Compound, Symmetry, Case, experiment, Functional, Result
monoclinic RbTlPt3Se4, Cm, -, -, HSE, computed E_gap 1.5 eV
tetragonal RbCo2As2, I4/mmm, -, -, GGA-PBEsol, electrical resistivity at 300 K 23 uOhm cm
α-LiMgN, F-43m, -, -, r²SCAN, effective hole mass mh* along the direction of largest mass 1.50 m₀; splitting between the top two valence bands at the VBM 0.00 eV; smallest vertical energy difference between the electron band and the next band near the CB edge 5.00 eV; minimum energy spacing between the highest and second-highest valence bands near the band edge 0.00 eV
Na3AsS4, Pmn21, -, -, "r²SCAN, for one domain at 0 K", unsigned longitudinal piezoelectric modulus d in the c direction 44.2 pC/N
Na4Ag2Se3, Immm, -, -, HSE, computed E_gap 2.4 eV
monoclinic BaCaB8O14, Pm, -, -, GGA-PBEsol, computed E_gap 6.4 eV
LiBiSeS, Cmc21, -, -, r²SCAN+D4, formation energy -0.8 eV per atom
orthorhombic KY(TeO3)2, Pnma, -, -, r²SCAN with independent particles and HSE06's gap, electronic contribution to the relative permittivity at the independent-particle level 3.46; constringence 28.4; difference in optical absorption threshold between polarizations 0.32 eV; α at λ = 589 nm 0.00 per μm
rhombohedral PbMgZn2Te4, R3m, -, -, r²SCAN, mean atomic volume 32 Å³/atom
CsTl(NO3)2, Pmm2, -, -, r²SCAN, density ρ 4.62 g/cm^3; formation energy ΔEcp relative to the most competing phases 13 meV per atom; E_coh per atom 3.76 eV per atom
Cs2NbO3F, Cm, temperature: 300, -, "self-consistent phonons (a learned potential corrected by r²SCAN+rVV10, on DFT's structure as the potential relaxed it when warm)", "minimum static SCPH frequency in the supercell at 300 K with a machine-learned potential corrected to r2SCAN 25 1/cm; static ω of the softest cell-doubling phonon (T = 300 K, SCPH, r²SCAN-corrected ML potential) 25 1/cm; static frequency of the lowest-lying zone-centre optic mode at 300 K by SCPH with an interatomic potential corrected to the r2SCAN level 74 1/cm; static frequency of the lowest zone-center optical phonon, if polar, at 300 K (SCPH, r2SCAN-corrected potential) 74 1/cm; σ^A (300 K, SCPH, r²SCAN-corrected MLIP, incl. zero-point motion) 0.22; mean atomic volume at 300 K by SCPH with an r²SCAN-corrected machine-learned force field 18.44 Å³/atom"
tetragonal YbRu2P2, I4/mmm, -, -, r²SCAN, phonon-limited resistivity at 300 K along the most conductive direction (r2SCAN) 8.26 uOhm cm
rhombohedral InAlTe2, R3m, -, -, HSE06+D3, computed direct band gap 1.57 eV; density ρ 5.26 g/cm^3; formation energy ΔEcp relative to the most competing phases 67 meV per atom
rhombohedral MoO3, R3c, -, MoO3 (Pnma): electronic permittivity 5.31, r²SCAN, high-frequency dielectric constant ε∞ (r2SCAN) 5.45
LiAsSeS, Cc, -, -, r²SCAN, density ρ 3.80 g/cm^3; formation energy ΔEcp relative to the most competing phases 2 meV per atom; E_coh per atom 3.16 eV per atom
rhombohedral K3Cu3Sb2, R-3m, -, -, "an independent-particle absorption spectrum (r²SCAN+rVV10, shifted to HSE06's gap)", birefringence Δn at 589 nm 0.647; optical constant n at 589 nm 3.80; computed optical absorption edge minus bandgap 0.02 eV
rhombohedral ThGe2O6, R32, -, -, r²SCAN, computed direct band gap 2.59 eV
orthorhombic InAsO4, Cmcm, -, -, GGA-PBE, "m*e along the lightest axis 0.26 m₀; heaviest principal electron mass 0.34 m₀; m*_DOS,e 0.29 m₀; energy of the next band above the CBM at the same k-point, relative to the CBM 3.09 eV; minimum interband spacing to the next-higher band over near-edge electron states 2.89 eV; hole effective mass in the lightest direction 1.06 m₀"
HoAu3, Pmmn, -, -, r²SCAN, density ρ 16.08 g/cm^3; formation energy ΔEcp relative to the most competing phases -23 meV per atom; density of states at the Fermi level 0.31 per eV per atom
orthorhombic KZnScTe3, Amm2, -, -, r²SCAN, formation energy -1.2 eV per atom
orthorhombic SrGaHfN3, Cmcm, -, -, r²SCAN+rVV10, net magnetization 0.0 μB/atom
orthorhombic YNiIn2, Cmcm, -, volume 20.52 Å³/atom (diffraction), r²SCAN, mean atomic volume 21 Å³/atom
hexagonal CsCaI3, P6_3/mmc, -, -, G0W0 with spin-orbit coupling, computed E_gap 5.8 eV
trigonal Ca2N, P-3m1, -, -, GGA-PBEsol, ρph(300 K) along the most conductive axis 6.73 uOhm cm; resistivity anisotropy ρ_max/ρ_min 15.78; resistivity of a square wire of width 8 nm at 300 K 26.7 uOhm cm